Computed values

compound; symmetry; system; theory; volume [Å³/atom]; observed
PbSi5Ge6; P3m1; -; MACE-MPA-0 (machine-learned potential); 23; -
zinc-blende indium monoarsenide; -; under biaxial strain of -3% in the (001) plane; GFN1-xTB (tight binding); 28; unstrained InAs (F-43m): volume = 27.79 Å³/atom (diffraction)
Li2NbBiO6; R3; +1.5% biaxial strain in the (0001) plane; optB88-vdW; 13; -
Hf2Zr3In; P-6m2; -; DFT-PBEsol; 22; -
orthorhombic Ba2TiPbO6; Amm2; -; r²SCAN+rVV10; 14; -
rhombohedral Ga5PAs4; R3m; -; DFT-r2SCAN; 22; -
tetragonal HfO2 (hafnium(IV) oxide); P4_2/nmc; under biaxial strain of -1.6% in the (001) plane; SevenNet-l3i5 (machine-learned potential); 11; unstrained HfO2 (P21/c): volume = 11.53 Å³/atom (diffraction)
L12 YPt3; -; -; r²SCAN+rVV10; 17; volume = 16.84 Å³/atom (diffraction)